rVV10 run on Pb₂Ge₂Se₃Te₃ (space group Cm), at the lattice parameters of Pb₂Si₂Se₃Te₃ finished: mean distance to the nearest neighbour = 2.746 Å, mean distance from the Ge site to its 5 nearest neighbours = 2.730 Å
DFT (PBEsol) run on Hf2Ti2CrC5 (space group R-3m), +2% biaxial strain in the (0001) plane, other dimensions held finished: mean distance to the nearest neighbour = 2.193 Å, shortest distance from C to its first shell of neighbours = 2.120 Å, longest distance from C to its first shell of neighbours = 2.279 Å
DFT (PBE) run on AgBa₂Sb (space group Fm3̄m), under +1.12% shear between [110] and [001] finished: mean distance to the nearest neighbour = 3.604 Å, shortest distance from Sb to its first shell of neighbours = 3.609 Å, longest distance from Sb to its first shell of neighbours = 3.641 Å
DFT (PBEsol) run on SnPbSc₂O₆ (space group R3), under +4.5% shear between [11̄00] and [112̄0] finished: mean distance to the nearest neighbour = 2.091 Å, shortest distance from Sc to its first shell of neighbours = 2.024 Å, longest distance from Sc to its first shell of neighbours = 2.264 Å
DFT (PBEsol) run on Na2MgGeO4 (space group Pmm2), on the lattice of Na2CdGeO4 finished: mean distance to the nearest neighbour = 2.069 Å, mean distance from the Mg site to its 6 nearest neighbours = 2.137 Å
DFT (r2SCAN) run on TlHg3 (space group Pm-3m) finished: mean distance to the nearest neighbour = 3.389 Å, lattice constant a = 4.793 Å, mean distance from the Tl site to its 12 nearest neighbours = 3.389 Å; vs observed: a = 4.624 Å (diffraction)
DFT (PBE) run on inverse spinel Mg2SnO4 (space group Imma), +1.5% shear strain between [010] and [001] finished: mean distance to the nearest neighbour = 2.038 Å, shortest distance from O to its first shell of neighbours = 2.004 Å, longest distance from O to its first shell of neighbours = 2.141 Å
DFT (PBE) run on Al₂ScIn₃N₆ (space group Cm), at the lattice parameters of In₃GaAl₂N₆ finished: mean distance to the nearest neighbour = 1.982 Å, mean distance from the Sc site to its 4 nearest neighbours = 2.068 Å